NaNiIO6 [P312, #149], p-type carriers by HSE06 with spin–orbit coupling (remark: The holes are so heavy that they may hop rather than move in bands, which the calculation assumes) -> absolute Seebeck coefficient S(T = 900 K) at doping level N = 1e+18 cm⁻³ 895 μV/K, absolute Seebeck coefficient S(T = 900 K) at doping level N = 1e+19 cm⁻³ 697 μV/K, absolute Seebeck coefficient S(T = 900 K) at doping level N = 1e+20 cm⁻³ 498 μV/K, absolute Seebeck coefficient S(T = 900 K) at doping level N = 1e+21 cm⁻³ 300 μV/K
beta-potassium ditelluride [P63/mmc, #194], conduction electrons by HSE06 with spin–orbit coupling -> maximum power factor divided by relaxation time at 600 K 8.8 ×10¹⁰ W/(m K² s), maximum power factor divided by relaxation time at 900 K 18 ×10¹⁰ W/(m K² s)
Mn2IrO6 [Pnnm] by r2SCAN+U -> η_Q(Mn) 0.12, EFG tensor eigenvalue V_zz for Ir -21.4 ×10²¹ V/m², η_Q(Ir) 0.39
Pd2Au [Immm, #71] by DFT-r2SCAN -> modulus of the gold nuclear quadrupole coupling e²Qq/h 15.0 MHz, highest nuclear quadrupole resonance frequency of gold 8.21 MHz
AgMg(110)/dimolybdenum carbide (101) by r2SCAN+rVV10 -> interface separation energy 2.34 J m⁻², work of adhesion (capped at twice the metal surface energy) 2.18 J m⁻², equilibrium contact angle 0 °
amorphous HfSiO4, interstitial Ag by DFT-HSE06 (remark: this method missed its lab check; a learned potential made the glass; only 3 of 6 sites gave a value) -> σ[ε_vert(+2→+1) − E_VBM] over sites 0.56 eV
NbCoPt6 [C2/m, #12] by r2SCAN with spin–orbit coupling -> niobium orbital moment m_orb for the [1 0 −0.82] spin direction -0.010 Bohr magnetons, cobalt orbital moment m_orb for the [1 0 −0.82] spin direction 0.082 Bohr magnetons, orbital moment μ_L of Nb for b-axis magnetisation -0.010 Bohr magnetons, orbital moment μ_L of Co for b-axis magnetisation 0.072 Bohr magnetons
MgHg3Te4 [P-43m, #215], Hg_i defect by r2SCAN+rVV10 with HSE06 band edges (remark: further charges may be stable) -> (+/2+) CTL above the VBM 0.75 eV, (+/2+) CTL below the CBM 0.01 eV, (0/+) CTL above the VBM 0.76 eV, (0/+) CTL below the CBM 0.00 eV
theta-aluminum oxide, Si_Al–Va_O center by PBE0 (remark: some electrons of Si_Al–v_O(-4) may be the host's own; Si_Al–v_O(-4) may not be converged) -> (4-/-) CTL above the VBM 6.88 eV
Sc4Ni2PtAu [R-3m, #166] by DFT-r2SCAN -> EFG tensor eigenvalue V_zz for Pt 1.08 ×10²¹ V/m², η_Q(Pt) 0.00
tetragonal BTO, Zr_Ba defect by DD-RSH-CAM (remark: further charges may be stable; By its imaginary polar vibration the perfect crystal would distort at 0 K, and these numbers are for the undistorted form; this method failed its lab check on such levels) -> (+/2+) CTL below the CBM 0.75 eV
BaSr3O4 [Cmmm], La on Ba's site, in the growth that favours it most by r2SCAN with HSE06 band edges (remark: further charges may be stable) -> E_form at the VBM (q = +1) -3.73 eV, E_form at the VBM (q = 0) 0.43 eV
Ba2MgBiSb [Cmc21], C on Bi's site by DD-RSH-CAM -> (0/+) CTL above the VBM 0.10 eV, (0/+) CTL below the CBM 1.15 eV, (-/0) CTL above the VBM 0.81 eV, (-/0) CTL below the CBM 0.44 eV
Pd2Pt3Au [C2/m, #12], Au-197 Mossbauer data by DFT-r2SCAN -> quadrupole splitting ΔE_Q of Au 0.12 mm/s, EFG tensor eigenvalue V_zz for Au 1.12 ×10²¹ V/m², η_Q(Au) 0.46
Na2UF8 [I4/mmm, #139], Sm_Na defect, in the growth that favours it most by r2SCAN with HSE06 band edges (remark: further charges may be stable) -> defect formation energy E^f for a mid-gap Fermi level 0.38 eV
Pd2AuAl2 [Cmc21, #36], Au-197 Mossbauer data by DFT-r2SCAN -> quadrupole splitting ΔE_Q of Au 0.62 mm/s, EFG tensor eigenvalue V_zz for Au 5.82 ×10²¹ V/m², η_Q(Au) 0.26
Sr5Ge2P [I4/mcm, #140] by DFT-r2SCAN -> shortest Ge–Ge distance 2.64 Å, shortest Sr–Ge bond length 3.25 Å, shortest Sr–P bond length 3.40 Å
VFeRuAl [F-43m], holes by HSE06 with spin–orbit coupling -> maximum power factor divided by relaxation time at 300 K 9.4 ×10¹⁰ W/(m K² s), maximum power factor divided by relaxation time at 600 K 34 ×10¹⁰ W/(m K² s), maximum power factor divided by relaxation time at 900 K 70 ×10¹⁰ W/(m K² s)
Li4MnIrO6 [C2, #5] by r2SCAN+U -> size of the spin moment per iridium atom with spin-orbit interaction included 0.18 Bohr magnetons
MgRh2Pt8 [C2/m, #12] by DFT-r2SCAN -> EFG tensor eigenvalue V_zz for Rh -0.41 ×10²¹ V/m², η_Q(Rh) 0.48
L21 Co2HfAl by r2SCAN with spin–orbit coupling -> magnetocrystalline anisotropy (MCA) -0.24 meV per magnetic atom
Sc2WO6 [P42/mnm], interstitial W, in the growth that favours it most by r2SCAN with HSE06 band edges (remark: further charges may be stable) -> E_form at the VBM (q = +5) -10.16 eV, E_form at the VBM (q = +4) -7.97 eV, E_form at the VBM (q = +3) -5.09 eV, E_form at the VBM (q = +2) -2.38 eV, E_form at the VBM (q = +1) 0.61 eV, E_form at the VBM (q = 0) 3.93 eV
Sr3Cu2Sc2O5S2 [I4/mmm, #139], on the r2SCAN structure by G0W0@PBE -> calculated smallest direct band-gap energy E_g,dir 3.20 eV; vs measured: optical gap 3.1 eV (at an unstated temperature)
Na2Ga2GeO6 [C2/m], V on Ga's site by DD-RSH-CAM -> (+/2+) CTL above the VBM 1.25 eV, (-/0) CTL below the CBM 1.10 eV
Rh2NiSi [Fm-3m, #225] by r2SCAN with spin–orbit coupling -> orbital moment μ_L of Rh with magnetisation parallel to [1 1 −1] 0.010 Bohr magnetons, orbital moment μ_L of Rh with magnetisation parallel to [1 −1 0] 0.010 Bohr magnetons
beta-titanium hydrogen phosphate by r2SCAN+rVV10 -> Ti a-axis RMS displacement at 298 K 0.069 Å, root-mean-square displacement of titanium atoms along b at 298 K 0.069 Å, rms displacement of Ti along c at 298 K 0.080 Å, H a-axis RMS displacement at 298 K 0.180 Å, root-mean-square displacement of hydrogen atoms along b at 298 K 0.227 Å, rms displacement of H along c at 298 K 0.182 Å
NbMn3B2 [P6/mmm] by r2SCAN with spin–orbit coupling -> orbital contribution to the Mn magnetic moment with spins oriented along the c axis 0.016 Bohr magnetons, Nb orbital moment for magnetization along the a axis -0.014 Bohr magnetons, Mn orbital moment for magnetization along the a axis 0.016 Bohr magnetons
LaIrGa6 [P4/mmm] by DFT-r2SCAN -> modulus of the iridium nuclear quadrupole coupling e²Qq/h 119 MHz, highest nuclear quadrupole resonance frequency of iridium 59.5 MHz
BaY2Si2O7F2 [P-1], La on Ba's site by r2SCAN with HSE06 band edges -> zero-phonon line (ZPL) for hole capture at q = 0 5.55 eV, Franck–Condon relaxation energy on hole trapping by the 0 charge state 1.29 eV, mean phonon energy ħω for hole capture at q = 0 54 meV, vertical emission energy for radiative hole capture by the 0 state 4.26 eV, emission bandwidth at 300 K for hole capture by a center of charge 0 0.71 eV
RhSbSe [P213, #198] by GW (G0W0@r2SCAN) -> calculated smallest direct band-gap energy E_g,dir 1.41 eV, calculated fundamental gap including spin–orbit effects 1.05 eV, calculated minimum vertical band gap in the presence of SOC 1.39 eV
Hf6CrSi2 [P-62m, #189] by r2SCAN with spin–orbit coupling -> magnetocrystalline anisotropy coefficient 0.49 MJ/m³, magnetocrystalline anisotropy (MCA) 0.52 meV per magnetic atom
α-germanium telluride by RPBE -> C33 20.5 GPa, C44 16.9 GPa, C66 28.6 GPa